Computed values

## willemite-II Si₃N₄, -3% biaxial strain in the (110) plane
HSE06@PBE results
computed smallest direct gap: 5.475 eV
expt.: unstrained Si3N4 (c (cubic), Fd-3m): band gap = 4.8 eV

## Sr6CN2Te (P4/mmm), at 6 GPa
HSE06 results
computed smallest direct gap: 0.685 eV

## HfSnGe₂O₈ (I4̄)
LDA results
computed smallest direct gap: 2.021 eV

## HfZrSn₂S₄Se₄ (P3m1)
LAK results
computed smallest direct gap: 1.378 eV

## TiZrO4 (Cmmm)
GW (G₀W₀@PBE) results
computed smallest direct gap: 3.749 eV
expt.: TiZrO4 (alloy, Pbcn): band gap = 3.65 eV (diffuse reflectance at room temperature)

## Rb₂NaScF₆ (Fm3̄m)
HSE06 results
computed smallest direct gap: 9.313 eV

## wurtzite AlN, +1.2% uniaxial strain along [0001]
PBE+D3(BJ) results
computed smallest direct gap: 4.316 eV
expt.: unstrained AlN (wurtzite, P63mc): band gap = 6.02 eV (298 K)

## Ge₅Si₇ (P3m1), +2% uniaxial strain along [1-100]
HSE06 results
computed smallest direct gap: 0.826 eV

## Si₂GeO₆ (C2)
GW (G₀W₀@PBE) results
computed smallest direct gap: 8.161 eV

## CuAlSiO₄ (I2₁2₁2₁), at 3 GPa
r2SCAN results
computed smallest direct gap: 1.421 eV

## Sn3SeTe2 (P-3m1), at 4 GPa
PBE0 results
remark: doubtful: the step to a band edge, which was taken from another method's bands, may not hold here
computed smallest direct gap: 0.413 eV

## fluorite ZrO₂, at 10 GPa
GW (G₀W₀@LDA) results
computed smallest direct gap: 5.397 eV
expt.: ZrO2 (monoclinic, P21/c) at ambient pressure: smallest direct gap = 5.3 eV (electron energy loss spectroscopy)

## chalcopyrite ZnGeAs2 (I-42d)
HSE06@PBE results
computed smallest direct gap: 0.918 eV
expt.: band gap = 1.15 eV (chalcopyrite, 300 K)

## berndtite (SnS₂) (P3̄m1)
GW (G₀W₀@PBE) results
computed smallest direct gap: 2.590 eV
expt.: smallest direct gap = 2.88 eV (CdI2 type (C6), direct transition, optical absorption)

## ordered Mg₀.₃₇₅Cd₀.₆₂₅Te (Amm2), Amm2 order with 54% unlike pairs
PBE results
computed smallest direct gap: 1.152 eV

## CsLiClBr (R3m), at 0.5 GPa
HSE06@PBE results
computed smallest direct gap: 5.354 eV

## K₆HgTe₄ (P6₃mc)
PBE+D3(BJ) results
computed smallest direct gap: 1.308 eV

## LaLuO₃ (P3m1), -1.6% biaxial strain in the (0001) plane
HSE06@PBE results
computed smallest direct gap: 6.195 eV
expt.: unstrained LaLuO3 (perovskite, Pnma): optical gap = 5.6 eV

## TiS₂ (P6₃mc), on the lattice of SnS2
optB86b-vdW results
computed smallest direct gap: 0.352 eV

## In₂AlP₃ (I4̄m2)
GW (G₀W₀@PBE) results
computed smallest direct gap: 1.785 eV

## Li₆CdCl₈ (Fm3̄m)
PBE0@PBE results
computed smallest direct gap: 6.440 eV

## WSSe (P6̄m2), -2.4% biaxial strain in the (0001) plane
HSE06@PBE results
computed smallest direct gap: 2.289 eV
expt.: WSSe (alloy, P63/mmc): optical gap = 1.77 eV (1 layer, micro-photoluminescence peak)

## CuPt-ordered Ga₀.₅Al₀.₅As (R3m), +3.6% uniaxial strain along [0001], other dimensions held
GW (G₀W₀@PBE) results
computed smallest direct gap: 1.403 eV

## ordered In₀.₂Al₀.₈Sb (R3m), at 1 GPa
PBE0 results
computed smallest direct gap: 2.227 eV

## Ba₂SrHfTi₂O₉ (Cmmm), -1% biaxial strain in the (001) plane
r2SCAN results
computed smallest direct gap: 2.669 eV

## ordered Si₀.₅Ge₀.₅ (Cm)
PBEsol results
computed smallest direct gap: 0.207 eV

## WZ InP
AM05 results
computed smallest direct gap: 0.688 eV
expt.: InP (P63mc): band gap = 1.42 eV (nanostructure, 300 K, photoluminescence)

## HfBr₄ (P4̄3m)
LDA results
computed smallest direct gap: 3.826 eV

## Ga₂O₃ (R3̄), on the lattice of Al2O3
GLLB-SC results
computed smallest direct gap: 6.612 eV
expt.: unstrained Ga2O3 (β, C2/m): smallest direct gap = 4.9 eV (ARPES)

## Cs₃ZnCl₅ (I4/mcm), +1.5% uniaxial strain along [100], other dimensions held
HSE06@PBE results
computed smallest direct gap: 5.830 eV

## ordered MoS₁.₂₅Se₀.₇₅ (P3m1), -1% biaxial strain in the (0001) plane
GFN1-xTB (tight binding) results
remark: doubtful: it relaxed to a cell whose proportions differ from the given one's by over 8%
computed smallest direct gap: 0.513 eV

## Ga4PSb3 (Pmm2)
PBE0 results
computed smallest direct gap: 1.496 eV